Calculated properties

Crystal	Space group	Theory	Incompressibility [GPa]	observed
Cr3Ta2Si	P6_3/mmc, No. 194	r2SCAN	256	-
cinnabar-type HgSe	P3221	r2SCAN+rVV10	25	HgSe (zincblende, F-43m): bulk modulus = 51.7 GPa
Ag3La2RbTe8	Cm, No. 8	r2SCAN+rVV10	25	-
cristobalite SiO2	P4_12_12, No. 92	r2SCAN+rVV10	18	bulk modulus = 11.5 GPa (single crystal, X-ray diffraction under pressure)
ScFe6Ga6	Immm	r2SCAN	131	-
PtZr3C	Cmcm, No. 63	r2SCAN	164	-
Mg4TeSe2S	I-42m, No. 121	r2SCAN	48	-
BaCaBi	P4/nmm	r2SCAN+rVV10	28	-
Zn9Mg2Y3	Immm, No. 71	r2SCAN+rVV10	77	-
CdAl4As4Se	Cm	r2SCAN+rVV10	72	-
Ti6AuIn	Pm-3	r2SCAN	125	-
TiHfSb	Pnma, No. 62	r2SCAN	124	-
GaPt2Mg4Ge	P-6m2, No. 187	r2SCAN	99	-
alpha-VAg3O4	-	r2SCAN+rVV10	79	-
SnAuMg4	Pnma, No. 62	r2SCAN	54	-
AlMn3V2	P-3m1, No. 164	r2SCAN	99	-
NiAg2O2	C2/m, No. 12	r2SCAN	144	-
AlHg2AgSe4	I-42m, No. 121	r2SCAN+rVV10	56	-
Cs2U3O14Te2	P-1, No. 2	r2SCAN	24	-
MnNi18O20	I4/mmm, No. 139	r2SCAN+U	201	-
V3ZrO9	Cc, No. 9	r2SCAN+U	35	-
HgLa2O2	I4/mmm, No. 139	r2SCAN	63	-
FeNa2F5	C2/c, No. 15	r2SCAN+U	50	-
post-perovskite RhCaO3	-	r2SCAN	175	-